First-principles data

With r2SCANh, we obtain for GaZn$_{2}$PN$_{4}$ in I$\bar{4}$ a volume of 11 Å^3/atom.
Calculations on Sn$_{4}$Ga$_{12}$ZnBa$_{4}$P$_{6}$ in I$\bar{4}$3m with r²SCAN yield a volume of 24 Å^3/atom.
With r2SCAN+rVV10, we obtain for CuBaSbF in P4/nmm a volume of 22 Å^3/atom.
With r2SCAN+rVV10, we obtain for AlGaZn$_{2}$ in R$\bar{3}$m a volume of 15 Å^3/atom.
In the lab, GaAs (F-43m) shows a volume of 22.59 Å³/atom (diffraction). Calculations on zinc-blende GaAs in F-43m with HSE06+D3 yield a volume of 22 Å^3/atom.
With r²SCAN, we obtain for AlGa$_{3}$ in P4$_{2}$/mnm a volume of 20 Å^3/atom.
With r2SCAN+rVV10, we obtain for WTiO$_{4}$ in C2/m a volume of 11 Å^3/atom.
With r²SCAN, we obtain for lithium indium oxide in Pna2$_{1}$ a volume of 13 Å^3/atom.